Calculated properties

Q: What does DFT-r2SCAN give for ordered YIn0.5Ga0.5S3 in P-6m2?
A: The calculated energy gap is 0.69 eV.

Q: What does DFT-r2SCAN give for Pt3PdSiGe3 in Pm (+1.6% biaxial strain in the (010) plane)?
A: The density of electronic states g(E) within roughly 0.2 eV on either side of the Fermi level is 0.240 states/eV per atom.

Q: What does revTPSS give for Ti5CN4 in I4/m?
A: The Fermi-level density of states is 0.367 states/eV per atom.

Task: estimate the MACE-MPA-0 (machine-learned potential) result for barium tin sulfide (BaSnS3) in Imma.
Answer: highest Gamma-point phonon wavenumber of the calculated cell 285.0 cm⁻¹

Q: What does DFT-PBEsol give for lithium silicide (Li2Si) in R-3m (-1% uniaxial strain along [0001])?
A: The unit-cell parameter a is 4.339 Å, the unit-cell parameter c is 18.21 Å, the ρ is 1.408 g/cm³, the ⟨dNN⟩ is 2.493 Å, the smallest first-neighbour distance of lithium is 2.603 Å and the distance from lithium to the furthest atom in its first coordination sphere is 3.147 Å.
Experimentally, unstrained Li2Si (C2/m) has a density of 1.364 g/cm³.

Q: What does MACE-MPA-0 (machine-learned potential) give for Mn2NCl in P-4m2?
A: The frequency of the lowest Γ-point optical mode (negative values denote imaginary frequencies) is 113.9 cm⁻¹.

Q: What does DFT-PBE give for yttrium gallium nitride (YGaN2) in P3m1?
A: The electron effective mass is 0.19 m0.

Task: estimate the DFT-PBE result for ordered Zr0.25Ti0.75Si0.75Ge0.25 in Pm (on the lattice of NbTi3Si3Ge).
Answer: density of electronic states g(E) within roughly 0.2 eV on either side of the Fermi level 0.322 states/eV per atom

Task: estimate the DFT-PBE result for Pb3ZrTi2O9 in Pm (-1.5% uniaxial strain along [010], other dimensions held) (remark: doubtful).
Answer: electron effective mass 0.93 m0

Q: What does DFT (LDA) give for NbSrSbS6 in P312 (+1.5% uniaxial strain along [0001])?
A: The E_strained − E_unstrained is 0.503 meV per atom and the axial stress under uniaxial loading (tensile positive) is 0.447 GPa.

Q: What does DFT-PBEsol give for ordered Mg0.5Cd0.25Zn0.25O in P3m1?
A: The unit-cell parameter a is 3.323 Å, the unit-cell parameter c is 10.75 Å, the ρ is 4.690 g/cm³, the ⟨dNN⟩ is 1.992 Å, the smallest first-neighbour distance of oxygen is 1.956 Å and the distance from oxygen to the furthest atom in its first coordination sphere is 2.204 Å.

Task: estimate the MACE-MPA-0 (machine-learned potential) result for ordered SrSe0.25S0.75 in Pm-3m.
Answer: bulk modulus B 46 GPa

Q: What does SevenNet-0 (machine-learned potential) give for ordered Zr0.75Hf0.25O2 in Pmm2?
A: The formation enthalpy is -3.38 eV/atom.

Q: What does DFT (LDA) give for mercury tin selenide (HgSnSe3) in P3m1 (+3.6% uniaxial strain along [11-20])?
A: The cell volume per atom is 23.9 Å3/atom.

Task: estimate the DFT-PBE result for YPbPS in P4/mmm (remark: without LO-TO splitting).
Answer: ω_max(Γ) 197 cm⁻¹

Task: estimate the DFT-r2SCAN result for intermetallic Pt6GaPb in P4/mmm.
Answer: density of electronic states g(E) within roughly 0.2 eV on either side of the Fermi level 0.480 states/eV per atom

Q: What does DFT (LDA) give for AlNa2BC2 in P-6m2 (at 2 GPa) (remark: doubtful; without LO-TO splitting)?
A: The ω_max(Γ) is 1012 cm⁻¹.

Q: What does GFN1-xTB (tight binding) give for ordered Sn0.125Si0.875 in P-43m (+1% biaxial strain in the (001) plane)?
A: The E_strained − E_unstrained is 1.654 meV per atom and the average in-plane stress (tensile positive) is 1.154 GPa.

Task: estimate the HSE06@PBE result for a two-dimensional crystal of BiSbSe2Te.
Answer: calculated energy gap 1.36 eV

Task: estimate the r2SCAN+SOC result for copper indium telluride (CuInTe2) in R-3m.
Answer: cell volume per atom 24.9 Å3/atom
When CuInTe2 (I-42d) is measured, the volume is 29.33 Å³/atom (diffraction).

Task: estimate the DFT-PBE result for tungsten vanadium oxide (WVO4) in Pmma (+1% uniaxial strain along [100]).
Answer: distance from tungsten to the furthest atom in its first coordination sphere 1.994 Å and avg. transverse strain εT -0.394 %

Task: estimate the WC result for HfH2 in I4/mmm (on the lattice of TiH2) (remark: doubtful).
Answer: Fermi-surface average of vF 4.548 10⁵ m/s

Task: estimate the DFT-PBEsol result for intermetallic AuZn in Pm-3m (on the lattice of CuZn) (remark: without LO-TO splitting).
Answer: ω_max(Γ) 252 cm⁻¹

Task: estimate the DFT-PBEsol result for NaAgCl2 in P-3m1 (-1.5% biaxial strain in the (0001) plane).
Answer: E_strained − E_unstrained 1.368 meV per atom and average in-plane stress (tensile positive) -0.611 GPa

Task: estimate the MACE-MPA-0 (machine-learned potential) result for iron cobalt silicide (FeCoSi4) in R-3m (+2.4% biaxial strain in the (0001) plane).
Answer: E_strained − E_unstrained 13.04 meV per atom and average in-plane stress (tensile positive) 6.500 GPa

Q: What does DFT-PBEsol give for Ta2CS in Amm2 (remark: doubtful: the average over energy may be far from the value at the Fermi level itself, and can even change the other way)?
A: The density of electronic states g(E) within roughly 0.4 eV on either side of the Fermi level is 0.340 states/eV per atom.

Q: What does RPBE give for Lu2ScInN4 in I-4m2 (-1.5% biaxial strain in the (110) plane)?
A: The cell volume per atom is 13.1 Å3/atom.

Task: estimate the DFT (LDA) result for Y2MnAlO6 in P4/mmm.
Answer: ρ 5.998 g/cm³, ⟨dNN⟩ 1.978 Å, unit-cell parameter a 3.657 Å, unit-cell parameter c 7.365 Å and average nearest-neighbor distance at the 12-coordinate Y site 2.592 Å

Task: estimate the MACE-MPA-0+D3(BJ) (machine-learned potential) result for yttrium lutetium tantalum oxide (YLuTa2O8) in P2.
Answer: bulk modulus B 135 GPa

Task: estimate the rev-vdW-DF2 result for tetragonal CrB (-1% uniaxial strain along [100]).
Answer: density of electronic states g(E) within roughly 0.2 eV on either side of the Fermi level 0.516 states/eV per atom

Task: estimate the DFT-r2SCAN result for Na2FeP2O7 in P-421m.
Answer: net spin moment 0.00 μB per atom

Task: estimate the DFT-PBEsol result for platinum cobalt silicide (PtCoSi) in P6_3/mmc.
Answer: formation enthalpy -0.50 eV/atom